DFT results

When Cd incorporated on the In sublattice (CdIn) in CaLaZnIn (space group F-43m, cubic) (on 1 of 8 sublattice sites) is calculated with r²SCAN, the lattice constant a is 7.641 Å, the mean distance from the doped site to its 8 nearest neighbours is 3.299 Å and the change in volume per atom is -0.203 %.

When O incorporated on the N sublattice (ON) (site 1 of 4) in Zr3Ti5N8 (space group R-3m, rhombohedral) (x_O = 12.5%) is calculated with r²SCAN, the lattice constant a is 3.086 Å, the lattice constant c is 60.95 Å, the mean distance from the doped site to its 6 nearest neighbours is 2.280 Å and the change in volume per atom is 0.204 %.

When tetragonal scheelite BiVO4 (space group I41/a) is calculated with r²SCAN, the lattice constant a is 5.121 Å, the lattice constant c is 11.62 Å, the density is 7.058 g/cm³, the mean distance to the nearest neighbour is 1.841 Å and the mean distance from V to its 4 nearest neighbours is 1.723 Å. When BiVO4 (I41/a) is measured, a = 5.147, c = 11.722 Å (tetragonal scheelite type). When BiVO4 (pucherite, Pbcn) is measured, the density is 6.57 g/cm³.

When Rb2VBr6 (space group Fm-3m, cubic) is calculated with GGA-PBEsol, the lattice constant a is 10.30 Å.

When InAt3 (space group C2/m, monoclinic) is calculated with r²SCAN+D3(BJ), the lattice constant a is 7.484 Å, the lattice constant b is 12.97 Å and the lattice constant c is 7.493 Å.

When Cr2Pd9Sb (space group P4/mmm) is calculated with r²SCAN, the lattice constant a is 3.948 Å and the lattice constant c is 11.73 Å.

We ran r²SCAN+D3(BJ) on Ta2Se (space group P4/nmm, tetragonal) and found that its lattice constant a is 3.363 Å and its lattice constant c is 9.917 Å. In the lab, Ta2Se (P4/nmm) shows a = 3.375, c = 9.832 Å (diffraction).

When Cd incorporated on the Mg sublattice (CdMg) in EuMg2H6 (space group P4/mmm, tetragonal) (on 1 of 8 sublattice sites) is calculated with GGA-PBEsol, the lattice constant a is 3.671 Å, the lattice constant c is 8.020 Å, the mean distance from the doped site to its 5 nearest neighbours is 1.929 Å and the change in volume per atom is 0.592 %.

We ran r²SCAN on Bi incorporated on the Te sublattice (BiTe) (site 3 of 5) in Cd4ZnTe5 (space group Cm, monoclinic) (on 1 of 15 sublattice sites) and found that its lattice constant a is 15.28 Å, its lattice constant b is 4.546 Å, its lattice constant c is 11.21 Å, its mean distance from the doped site to its 4 nearest neighbours is 2.797 Å and its change in volume per atom is 0.322 %.

We ran HSE on NaCaLaF6 (space group P3) and found that its lattice constant a is 6.093 Å and its lattice constant c is 3.770 Å.

We ran r²SCAN on LaRhGa6 (space group P4/mmm, tetragonal) and found that its lattice constant a is 4.309 Å and its lattice constant c is 8.056 Å.

When LaYNi4Sn2 (space group P-6m2, hexagonal) is calculated with r²SCAN, the lattice constant a is 4.353 Å, the lattice constant c is 9.186 Å, the density is 7.712 g/cm³, the mean distance to the nearest neighbour is 2.648 Å and the shortest distance between two atoms is 2.574 Å.

We ran r²SCAN on WMo (space group Amm2) and found that its lattice constant a is 4.473 Å, its lattice constant b is 4.461 Å and its lattice constant c is 9.483 Å.

We ran HSE on B incorporated on the C sublattice (BC) in LiScC2O6 (space group R-3, rhombohedral) (on 1 of 8 sublattice sites) and found that its lattice constant a is 4.737 Å, its lattice constant c is 15.52 Å, its mean distance from the doped site to its 3 nearest neighbours is 1.349 Å and its change in volume per atom is 0.824 %.

We ran r²SCAN on Mo incorporated on the Au sublattice (MoAu) in purple gold (AuAl2) (x_Mo = 25%) and found that its lattice constant a is 6.041 Å, its mean distance from the doped site to its 8 nearest neighbours is 2.584 Å and its change in volume per atom is 1.810 %.

We ran GGA-PBEsol on a (100) film of ScHfCu (≈8-Å-thick layer) and found that its lattice constant a is 3.140 Å, its lattice constant b is 11.33 Å, its mean distance to the nearest neighbour is 2.718 Å and its height between the outermost atoms is 6.122 Å.